DFT results

formula & space group & system & expt. & theory & remark & result \\
\hline
tetragonal InCu$_2$Zr$_5$ & I4/mmm & - & - & PET-OMat-S (machine-learned potential) & - & volume 20 Å³/atom \\
tetragonal Co$_5$VNb$_4$ & P4/mmm & - & - & SevenNet-l3i5 (machine-learned potential) & - & formation energy 0.0 eV/atom \\
trigonal Ga$_8$Mn$_3$Hf & P3m1 & at 6 GPa & - & PBEsol & - & volume 15 Å³/atom \\
Zn4N & Pm-3m & - & - & PBEsol & - & formation energy 0.4 eV/atom \\
4H-SiC & - & - & bulk modulus = 220 GPa (4H, 300 K) & PBEsol & - & bulk modulus 222 GPa \\
infinite-layer NiLaO$_2$ & - & +2.4% uniaxial strain along [001] & - & HISS & - & computed band gap 0.0 eV \\
triclinic As$_5$P$_3$ & P1 & P1 order with 42% unlike pairs & - & r²SCAN+D3(BJ) & doubtful: the gap is so narrow that the bands may be crossed or inverted & computed band gap 0.0 eV \\
orthorhombic Pt$_5$Mo$_3$ & Cmmm & - & - & PBEsol & - & lowest optical phonon at the zone centre (negative if imaginary) 93.20 cm⁻¹ \\
orthorhombic MnCl$_2$ & Cmc2$_1$ & - & - & rVV10 & - & largest spin moment on one atom 4.460 μB \\
monoclinic Au$_2$BaAs$_2$ & P2$_1$/m & - & - & PBEsol & - & formation energy -0.6 eV/atom \\
tetragonal InAuPd & I4mm & -0.75% uniaxial strain along [001] & - & r2SCAN & - & computed band gap 0.0 eV \\
monoclinic ordered Cd$_{0.4}$Hg$_{0.6}$Se$_{0.4}$Te$_{0.2}$S$_{0.4}$ & Pm & - & - & PBEsol & - & volume 28 Å³/atom \\
NaLaTi2O6 & P4/mmm & -1% biaxial strain in the (100) plane & - & PBEsol & - & energy relative to the unstrained cell 3.220 meV/atom; mean in-plane stress, positive in tension -4.255 GPa \\
monoclinic CH$_4$N$_2$S & P2$_1$/c & - & volume = 11.88 Å³/atom (diffraction) & HSE06+D3 & - & volume 12 Å³/atom \\
monoclinic Nb$_2$CoO$_6$ & C2/m & - & - & HSE06 & - & formation energy -2.5 eV/atom \\
LiSr2CuO4 & P4/mmm & - & - & vdW-DF2 & - & volume 14 Å³/atom \\
tetragonal Pt$_3$ScGe & P4mm & - & - & HSE06 & - & formation energy -1.0 eV/atom \\
orthorhombic Ni$_3$CuIr$_4$ & Pmm2 & - & - & TM & - & density of states within about 0.4 eV of the Fermi level 1.277 states/eV per atom \\
monoclinic CuZnGa$_2$In$_2$O$_8$ & Pm & -1% uniaxial strain along [010] & - & PBEsol & - & density of states within about 0.4 eV of the Fermi level 0.171 states/eV per atom; spin polarisation near the Fermi level -79.65 %; largest spin moment on one atom 0.611 μB; energy relative to the unstrained cell 0.462 meV/atom; uniaxial stress, positive in tension -1.199 GPa \\
BeCdHgSe3 & P3m1 & -0.5% biaxial strain in the (0001) plane & - & MVS & - & hole mass (harmonic mean over directions) 0.385 m_e \\
hexagonal Al$_6$Ga$_2$Mn & P$\bar{6}$2c & - & - & PBEsol+DMFT & - & computed band gap 0.0 eV \\
rhombohedral SnHfFeLiO$_6$ & R3 & - & - & HSE06+BSE & not the ground state & binding energy of the lowest direct exciton 0.985 eV; energy of the lowest bright exciton 3.543 eV; refractive index at 589 nm with excitons 2.104 \\
tetragonal Zn$_2$WZr$_5$ & I4/mmm & on the lattice of Ti5WZn2 & - & PET-OMAD-S (machine-learned potential) & - & shear modulus (Hill average) 39.04 GPa; Young's modulus (Hill average) 110.8 GPa; elastic constant C11 353.3 GPa; elastic constant C12 172.4 GPa; elastic constant C13 210.3 GPa; elastic constant C33 226.7 GPa \\
orthorhombic MoWO$_5$ & Amm2 & at 2 GPa & - & r2SCAN & - & density of states within about 0.2 eV of the Fermi level 0.300 states/eV per atom \\
orthorhombic BaSi$_2$ & - & +1.2% biaxial strain in the (100) plane & unstrained BaSi2 (Pnma): volume = 29.03 Å³/atom (diffraction) & PBEsol & - & volume 28 Å³/atom \\
cubic SrMg & Pm$\bar{3}$m & - & - & PBEsol & - & bulk modulus 21 GPa \\
trigonal Mg$_2$SiO$_4$ & P$\bar{3}$m1 & - & Mg2SiO4 (forsterite (olivine type), Pnma): density = 3.2136 g/cm³ (298 K, X-ray density, X-ray diffraction) & r2SCAN & - & lattice constant a 5.925 Å; lattice constant c 4.774 Å; density 3.219 g/cm³; mean distance to the nearest neighbour 1.767 Å; shortest distance from O to its first shell of neighbours 1.616 Å; longest distance from O to its first shell of neighbours 1.656 Å \\
Ga5Al3AsSb7 & Pmm2 & - & - & PET-OMAD-S (machine-learned potential) & - & bulk modulus 51 GPa \\
tetragonal TaPb$_2$FeO$_6$ & I4/m & - & - & r2SCAN & not the ground state & magnetic moment 0.5 μB/atom \\
tetragonal ordered AlP$_{0.2}$Sb$_{0.8}$ & I$\bar{4}$ & at 1.5 GPa & - & SCAN & doubtful & electron effective mass 0.33 m_e \\
rhombohedral Zn$_5$HgS$_4$Te$_2$ & R3 & - & - & Stillinger-Weber (force field) & - & shear modulus (Hill average) 32.87 GPa; Young's modulus (Hill average) 87.40 GPa; elastic constant C11 141.5 GPa; elastic constant C12 72.39 GPa; elastic constant C13 55.16 GPa; elastic constant C33 125.5 GPa \\
tetragonal CuPt$_5$Co$_4$ & P4/mmm & +2% biaxial strain in the (001) plane & - & GAM & - & magnetic moment 1.0 μB/atom \\